PBEsol gives barium monosilicide in #63 a volume of 30.0 Å³ per atom. In the lab, BaSi (Cmcm) shows a volume of 30.97 Å³/atom (diffraction).
PBE predicts that TiNbN2 in I41/amd has a volume of 10.2 Å³ per atom.
PBE+D3(BJ) predicts that SiSeS in #46 has a volume of 25.4 Å³ per atom.
rigid-ion Morse (force field) predicts that titanium orthosilicate in #4 has a volume of 20.0 Å³ per atom.
EAM (force field) gives Co₄NiCu in #8 a volume of 11.2 Å³ per atom.
PBE+D3(BJ) predicts that Li₂Mo₆P₃Cl₃ in #6 has a volume of 18.1 Å³ per atom.
PBEsol gives PtAs2 in Pa-3 a volume of 17.9 Å³ per atom. When it is measured, the volume is 17.70 Å³/atom (diffraction).
PBEsol predicts that LaTiSi2 in Pmn21 has a volume of 19.2 Å³ per atom.